α-WC by LDA (remark: without LO-TO splitting) → highest zone-center phonon 631 cm⁻¹
PbGeSTe [#25] by PBEsol (remark: without LO-TO splitting) → highest zone-center phonon 151 cm⁻¹
cubic BaF2 [#225], -3% biaxial strain parallel to (110) by MACE-MPA-0 (machine-learned potential) (remark: without LO-TO splitting) → highest zone-center phonon 261 cm⁻¹; vs observed: unstrained BaF2 (fluorite, Fm-3m): highest zone-centre phonon 240.9 cm⁻¹ (single crystal, 300 K, Raman spectroscopy)
Tl2CdGeTe4 [I-42m], +1% uniaxial strain along [001] by PBE (remark: without LO-TO splitting) → highest zone-center phonon 205 cm⁻¹